Calculated properties

formula & symmetry & system & lab value & functional & remark & result \\
\hline
Ge2Si & P3m1, #156 & -2.25% equibiaxial strain in (0001) & - & GFN1-xTB (tight binding) & - & V/N 22.8 Å³/atom \\
Ba2PBr & R-3m, #166 & - & density 4.33 g/cm³ (anti-α-NaFeO2 type), a = 4.67, c = 23.38 Å (anti-α-NaFeO2 type) & DFT (PBEsol) & - & density 4.420 g/cm³; average nearest-neighbor distance 3.237 angstrom; unit-cell edge length a 4.638 angstrom; lattice parameter c 23.33 angstrom; mean Br-site bond distance (CN = 6) 3.474 angstrom \\
Mo2P3 & P-6m2 & +2.25% biaxial strain in the (0001) plane, other dimensions held & - & HSE06 hybrid DFT & - & computed Eg 0.00 eV \\
cobalt triantimonide skutterudite & - & - & band gap 0.03 eV (skutterudite, ultraviolet photoemission spectroscopy) & DD-RSH-CAM & - & computed direct gap Eg,dir 1.065 eV \\
AgCuZn2 & Pmmn, #59 & - & - & PET-OMat-S (machine-learned potential) & - & bulk modulus B0 97 GPa \\
Mn4C5 & I4/m, #87 & - & - & MACE-MPA-0 (machine-learned potential) & without LO-TO splitting & ω_max(Γ) 441 cm^-1 \\
CuNbO3 & C2/m, #12 & +0.8% equibiaxial strain in (001) & - & r2SCAN meta-GGA & - & strain energy per atom 0.554 meV per atom; mean in-plane stress (negative in compression) 0.796 GPa \\
YHBrI & P6_3mc, #186 & - & - & vdW-DF3-opt1 & - & minimum optical phonon frequency ω_min at the Γ point (imaginary modes negative) 18.45 cm^-1 \\
SrMgAu5 & I-4m2, #119 & - & - & PET-MAD-S 1.6 (machine-learned potential) & - & bulk modulus B0 86 GPa \\
GeNb3C3Sn & Pmm2, #25 & +0.5% equibiaxial strain in (001) & - & rVV10 & without LO-TO splitting & ω_max(Γ) 623 cm^-1 \\
MgGa2O4 & Cmcm & - & - & HSE06 hybrid DFT & - & computed Eg 4.67 eV \\
Ca5Se4Te & I4/m, #87 & -3% equibiaxial strain in (001) & - & r²SCAN+D3(BJ)-ATM & - & ε(0) 10.9 \\
AlBN2 & P-4m2 & -0.75% biaxial strain in the (110) plane & - & r2SCAN meta-GGA & - & unit-cell edge length a 2.800 angstrom; lattice parameter c 4.081 angstrom; density 3.415 g/cm³; average nearest-neighbor distance 1.691 angstrom; smallest first-neighbour distance of aluminum 1.829 angstrom; maximum first-shell bond length around aluminum 1.829 angstrom \\
TiGaSi & Cmcm, #63 & - & - & HSE06 hybrid DFT & - & V/N 14.9 Å³/atom \\
Rb2LuScS4 & P2/m, #10 & - & - & MACE-MPA-0 (machine-learned potential) & - & E_f -1.78 eV atom⁻¹ \\
Hg4Zn3Se2Te5 & R3m, #160 & +2.4% (11-20) biaxial strain, out-of-plane dimension fixed & - & PET-OMAD-S (machine-learned potential) & without LO-TO splitting & ω_max(Γ) 199 cm^-1 \\
SrY2F8 & C2/m & -1% uniaxial strain along [001] & - & DFT (PBEsol) & - & strain energy per atom 0.559 meV per atom; uniaxial stress σ (positive in tension) -1.381 GPa \\
BaInCu2 & R3m, #160 & - & - & r2SCAN meta-GGA & - & resistivity–mean free path product in the basal plane 14.72 10⁻¹⁶ Ω m²; ρλ figure of merit for c-axis transport 59.39 10⁻¹⁶ Ω m² \\
Ba3CaFeRuO9 & P3m1 & - & - & DFT (PBEsol) & doubtful: the cells may be in different spin or electronic states, so their differences needn't come from the stated change & ω_max(Γ) of the simulation cell 756.9 cm^-1; maximum site-projected spin moment 1.986 μB \\
Ti2Au2CuZnAl2 & P-4m2, #115 & - & - & r²SCAN+SOC & - & computed Eg 0.00 eV \\
HfSn2Se6 & R-3, #148 & - & - & rev-vdW-DF2 & - & V/N 26.5 Å³/atom \\
NaHf2N3 & P-3m1, #164 & +0.5% equibiaxial strain in (0001) & - & vdW-DF3-opt2 & - & strain energy per atom 0.749 meV per atom; mean in-plane stress (negative in compression) 2.324 GPa \\
Mg2TeS & Cm, #8 & - & - & revTPSS & - & E_f -1.15 eV atom⁻¹ \\
Ca2Pt2Sn & Immm, #71 & - & - & DFT (PBEsol) & - & mean density of states in a window of roughly ±0.2 eV centred on EF 0.511 states/eV per atom; shear modulus (VRH average) 37.68 GPa; Hill-averaged Young's modulus 98.85 GPa; direction-averaged Drude plasma frequency 4.441 eV; bulk resistivity × MFP, directional mean 16.94 10⁻¹⁶ Ω m²; ν (Hill average) 0.312 \\
GaAl2BP4 & R3m & - & - & DFT (PBEsol) & - & E_f -0.31 eV atom⁻¹ \\
Al3InSe4 & Pm-3m, #221 & - & - & DFT (PBEsol) & - & unit-cell edge length a 5.525 angstrom; density 5.039 g/cm³; average nearest-neighbor distance 2.762 angstrom; smallest first-neighbour distance of aluminum 2.762 angstrom; maximum first-shell bond length around aluminum 2.762 angstrom \\
CdZnSn2Sb4 & I-4, #82 & - & - & HSE06 hybrid DFT & - & E_f -0.11 eV atom⁻¹ \\
ZnSiN2 & P3m1 & +1.5% uniaxial strain along [11-20] & - & DFT (PBEsol) & - & strain energy per atom 1.696 meV per atom; uniaxial stress σ (positive in tension) 3.777 GPa \\
2H-aluminum nitride & - & shear strain of +2.25% between the [0001] and [11-20] directions & - & r²SCAN+D3(BJ) & - & strain energy per atom 2.018 meV per atom; shearing stress 2.788 GPa \\
SrPtGe3 & I4mm, #107 & - & - & r²SCAN+rVV10 & - & E_f -0.67 eV atom⁻¹ \\
Sn2HgZn3Te6 & P3m1, #156 & - & - & HSE06 hybrid DFT & - & E_f -0.34 eV atom⁻¹ \\
AlNbO4 (aluminum niobate) & I4_1md, #109 & - & - & HSE12s & - & minimum optical phonon frequency ω_min at the Γ point (imaginary modes negative) 96.33 cm^-1 \\